Computed values

[r2SCAN+D3(BJ)] MgTe (R-3m, #166), neutral Te-site vacancy (VTe), cell size N_atoms = 28: average outward displacement of the defect's nearest neighbors = -0.234 Å, greatest distance moved by any host atom = 0.369 Å
[optB88-vdW] CaLaZn (I4mm, #107), neutral Ca-site vacancy (VCa), cell size N_atoms = 27: D(E) averaged from about 0.4 eV below to about 0.4 eV above EF = 1.079 states/eV per atom
[DFT-r2SCAN] USiSe (I4/mmm): D(E) averaged from about 0.2 eV below to about 0.2 eV above EF = 0.942 states/eV per atom, spin polarisation near the Fermi level = 74.36 %, largest on-site spin moment = 1.993 μ_B
[PET-OMat-S+D3(BJ) (machine-learned potential)] S6Se4Sn5 (C2/m, #12), 2D form, 2-layer: cleavage energy = 0.35 J/m2
[DFT (LDA)] CdHgO2 (R-3m): average volume per atom = 15.7 Å^3/atom [measured: CdHgO2 (C2/m): volume 15.04 Å³/atom (diffraction)]
[DFT-HSE06] (101)-oriented CaGaPt2Sn surface (P4/nmm, #129), 7.9 Å thick: E_vac − EF = 3.37 eV
[DFT-r2SCAN] (100)-oriented AlInSe2 surface (P-1, #2), 9.9 Å thick: calculated Eg = 1.46 eV
[PET-OMat-S (machine-learned potential)] Co2Y3Zn (P4/mmm, #123): average volume per atom = 20.2 Å^3/atom
[DFT-HSE06] Ag3PSe4 (Pmn2_1, #31), Pd at the P position (PdP), on 1 of 4 sublattice sites (remark: doubtful: it includes the strain energy of another functional's geometry): energy of substitution = 2.02 eV
[HISS] Au2InMg4 (R-3m, #166): calculated Eg = 0.00 eV
[DFT-HSE06] (110)-oriented BiCa2F surface (P2_1/c, #14), 10.6 Å thick: γ_surf = 0.63 J/m2
[DFT-r2SCAN] Co4Mn2Pd3 (C2/m, #12): net spin moment = 1.76 μ_B/atom
[r2SCAN+SOC] GeIrTi (P-62c, #190): D(E) averaged from about 0.4 eV below to about 0.4 eV above EF = 0.370 states/eV per atom
[HISS] (110)-oriented Ge4Ir2Ni surface (C2/m, #12), 10.1 Å thick (remark: doubtful: it includes the strain energy of another functional's geometry): γ_surf = 1.59 J/m2
[vdW-DF2] Nb4AlSiC2 (P-6m2): D(E) averaged from about 0.4 eV below to about 0.4 eV above EF = 0.403 states/eV per atom
[DFT-HSE06] (110)-oriented Ba3CaMg2 surface (P4/mmm, #123), 9.0 Å thick: calculated Eg = 0.00 eV